Simulation summary

| Crystal | Space group | Case | Functional | Remark | Result | experiment |
|---|---|---|---|---|---|---|
| Pr2O2S | P-3m1, #164 | - | MS-B86bl | doubtful: the cell isn't fully relaxed | net magnetic moment μ 0.80 μB/atom | - |
| CsFeSb | P4/nmm, #129 | - | LDA | - | density of states N(E) averaged over approximately E_F ± 0.2 eV 1.311 states/eV per atom; maximum local spin moment 1.893 Bohr magnetons | - |
| MgHg2SSe2 | P3m1, #156 | - | r2SCAN | - | density of states N(E) averaged over approximately E_F ± 0.2 eV 0.338 states/eV per atom | - |
| BaAu2Si | R3m, #160 | - | HISS | - | V/N 25.3 Å3/atom | - |
| C6H14O5 | C2, #5 | under 3 GPa pressure | r2SCAN+D3(BJ) | doubtful | hole effective mass (harmonic mean over directions) 1.963 m₀ | - |
| AuIn2 | Pnma, #62 | ε_biax = -2% in the (001) plane | PBEsol | - | V/N 21.5 Å3/atom | unstrained AuIn2 (Fm-3m): volume 22.91 Å³/atom (diffraction) |
| NiTi2S4 | C2/m, #12 | - | PBEsol | - | V/N 15.3 Å3/atom | - |
| MoAg2 | Cmcm | - | r2SCAN | - | theoretical density 10.30 g/cm3; average nearest-neighbour interatomic distance 2.696 Å; length of lattice vector a 8.624 Å; length of lattice vector b 5.176 Å; length of lattice vector c 4.501 Å; mean Ag-site bond distance (CN = 12) 2.884 Å | - |